Computed values

Calculations on the (121) facet of orthorhombic Zr3Cu4Si4 [Immm, orthorhombic] with learned potential, on a structure that it relaxed and DFT didn't yield a hydrogen adatom adsorption energy Ead predicted by an ML potential on its own relaxed structure of -0.48 eV. With DFT-r2SCAN, we obtain for Sc4O5S [P-3m1] a computed band gap Eg of 2.38 eV. Calculations on Ni5PtBe4 [P4/nmm] with DFT-PBE yield a mean atomic volume of 9.8 Å³ per atom. With DFT-r2SCAN, we obtain for tetragonal Ba2Pb2ZnF10 [I4/mmm, tetragonal] a mean atomic volume of 16.0 Å³ per atom. Calculations on the (102) facet of tetragonal CuSiBS4 [I-4, tetragonal] with HSE06, with the vacuum from r²SCAN+rVV10 yield an ionization energy I from DFT-HSE06 of 6.29 eV and a HSE06 electron affinity of the most stable surface of 3.99 eV. With r²SCAN+rVV10, we obtain for the (110) surface of Sn2GeN4 [Fd-3m] (remark: may be polar) a surface energy per unit area of 2.16 J m-2. Calculations on the (100) facet of orthorhombic germanium monosulfide [Pnma, orthorhombic] with HSE06, with the vacuum from r²SCAN+rVV10 yield an ionization energy I from DFT-HSE06 of 5.19 eV and a HSE06 electron affinity of the most stable surface of 3.42 eV. Experimentally, GeS (Pnma) has an electron affinity of 4.11 eV (photoemission ionisation energy minus band gap). Experimentally, GeS (orthorhombic (GeS-type, Pnma)) has an ionisation energy of 5.7 eV (photoemission). With VASP (PBEsol), we obtain for Si with 10% Ge, doped with 10^19.55 cm⁻³ B, grown at 650 °C a log10 p (cm^-3) of 19.55, an acceptor transition level relative to the VBM of 0.0244 eV and a supersaturation expressed as a chemical potential difference of 0.141 eV.